According to r2SCAN+D3(BJ)-ATM, ordered Mg0.5Zn0.5O (space group R3m, rhombohedral) has a theoretical minimum direct band gap of 2.236 eV. Measurements on Mg0.5Zn0.5O (alloy, P63mc) find a band gap of 4.5 eV (film).